Calculated properties

- C2 I1 La1 O6 in C2/c, #15: DFT-r2SCAN (remark: without LO-TO splitting) highest zone-center phonon 1584 cm-1
- C12H12Br2CdN2O2 in P-1, #2: r2SCAN+rVV10 (remark: without LO-TO splitting) highest zone-center phonon 3200 cm-1
- Ba3 Hf2 O9 Zr1 in P-3m1, #164: DFT-r2SCAN (remark: without LO-TO splitting) highest zone-center phonon 791 cm-1
- Li2 P2 S6 in C2/m, #12: DFT-r2SCAN (remark: has imaginary modes; without LO-TO splitting) highest zone-center phonon 644 cm-1
- Cr1 O12 P3 Sn1 Sr1 in R-3, #148: r2SCAN+U (remark: without LO-TO splitting) highest zone-center phonon 1211 cm-1
- Mn5FeGe3 in P63/mcm: DFT-r2SCAN (remark: has imaginary modes; without LO-TO splitting) highest zone-center phonon 298 cm-1
- Cr1 F7 Rb3 in P4/mbm, #127: r2SCAN+U (remark: has imaginary modes; without LO-TO splitting) highest zone-center phonon 646 cm-1
- D03 Mn3Si: DFT-r2SCAN (remark: without LO-TO splitting) highest zone-center phonon 352 cm-1
- ordered Mg0.5Hg0.5Te in P3m1, #156: r2SCAN+rVV10 (remark: without LO-TO splitting) highest zone-center phonon 248 cm-1
- K1 Mn1 O4 P1 in P-1, #2: r2SCAN+U (remark: without LO-TO splitting) highest zone-center phonon 1096 cm-1
- Ca2CuO3 in Immm: DFT-r2SCAN (remark: without LO-TO splitting) highest zone-center phonon 668 cm-1 [expt.: highest zone-centre phonon 670 cm⁻¹ (powder, FTIR transmission)]
- O6 Sn1 Sr1 W1 in P-31c, #163: DFT-r2SCAN (remark: without LO-TO splitting) highest zone-center phonon 782 cm-1
- quartz-type BAsO4: DFT-r2SCAN (remark: without LO-TO splitting) highest zone-center phonon 1115 cm-1
- CsCa(N3)3·H2O in P-1, #2: DFT-r2SCAN (remark: without LO-TO splitting) highest zone-center phonon 3535 cm-1
- Mg30 Ni1 O32 Zn1 in P4/mmm, #123: r2SCAN+U (remark: without LO-TO splitting) highest zone-center phonon 631 cm-1
- Co1 O6 Pt3 in Cmmm, #65: r2SCAN+U (remark: without LO-TO splitting) highest zone-center phonon 737 cm-1
- Ag2 Ca1 F8 Hf1 in Pmmm, #47: DFT-r2SCAN (remark: has imaginary modes; without LO-TO splitting) highest zone-center phonon 524 cm-1
- Cs2 Cu1 F4 in Cmce, #64: DFT-r2SCAN (remark: without LO-TO splitting) highest zone-center phonon 450 cm-1
- Ga4Cr2O9 in P-3c1: r2SCAN+U (remark: without LO-TO splitting) highest zone-center phonon 711 cm-1
- Ge1 Na2 S3 in P2_1/c, #14: DFT-r2SCAN (remark: without LO-TO splitting) highest zone-center phonon 429 cm-1
- B2 O5 Sr1 Zn1 in C2, #5: DFT-r2SCAN (remark: without LO-TO splitting) highest zone-center phonon 1364 cm-1
- Bi1 N1 O4 in Pcca, #54: r2SCAN+rVV10 (remark: without LO-TO splitting) highest zone-center phonon 1619 cm-1
- baddeleyite TiO2: DFT-r2SCAN (remark: without LO-TO splitting) highest zone-center phonon 795 cm-1 [expt.: TiO2 (rutile, P42/mnm): highest zone-centre phonon 826 cm⁻¹ (single crystal, B2g mode)]
- Ge1 Li2 O4 Zn1 in Pc, #7: DFT-r2SCAN (remark: without LO-TO splitting) highest zone-center phonon 751 cm-1